compound & space group & case & measured & functional & result \\
\hline
lanthanum vanadium trioxide & Imma, #74 & - & LaVO3 (phase not stated): ordered moment = 1.3 μB (for V, C-type antiferromagnetic phase, approximate) & r2SCAN meta-GGA & largest spin moment on one atom 1.802 μB \\
SrLaFe2O5 & P4/mmm, #123 & - & - & N12 & magnetic moment 0.67 μB/atom \\
ScAl3C3 & P63/mmc & - & - & PET-OMat-S (machine-learned potential) & lowest optical phonon at the zone centre (negative if imaginary) 66.54 cm⁻¹ \\
orthorhombic CV2 & - & - & volume = 10.99 Å³/atom (diffraction) & r2SCAN meta-GGA & volume 10.8 Å³/atom \\
Cd2Si2PAs3 & P1 & P1 order with 58% unlike pairs & - & PET-OMat-S (machine-learned potential) & bulk modulus 57 GPa \\
Fe5Ni6Sn & C2/m, #12 & - & - & HSE12s & calculated band gap 0.00 eV \\
ordered Ba0.5Sr0.5O & P-6m2, #187 & +2% axial strain in the [11-20] direction & - & DFT (PBEsol) & energy relative to the unstrained cell 2.006 meV/atom; uniaxial stress, positive in tension 1.828 GPa \\
antimony(III) sulfide & Fddd, #70 & - & Sb2S3 (Pnma): refractive index = 3.308 (at 1550 nm, crystalline state, ellipsometry) & mBEEF & onset of strong absorption (10 per μm) 1.137 eV; reflectance at 589 nm 39.90 %; refractive index at 589 nm 4.082; extinction coefficient at 589 nm 1.160; refractive index at 193 nm 0.940; extinction coefficient at 193 nm 1.707 \\
LuNiP2 & P4/nmm & - & - & HSE06 hybrid DFT & density of states within about 0.2 eV of the Fermi level 0.393 states/eV per atom \\
SrGe5Te6 & C2/m, #12 & in the unit cell of SrSn5Te6 & - & r2SCAN meta-GGA & electron effective mass 0.20 m_e \\
HfMnGaC & P-6m2 & - & - & DFT (PBEsol) & formation energy -0.43 eV/atom \\
Rh5PtNi4 & P3m1, #156 & -3.6% axial strain in the [0001] direction & - & SevenNet-0 (machine-learned potential) & energy relative to the unstrained cell 13.43 meV/atom; uniaxial stress, positive in tension -8.851 GPa \\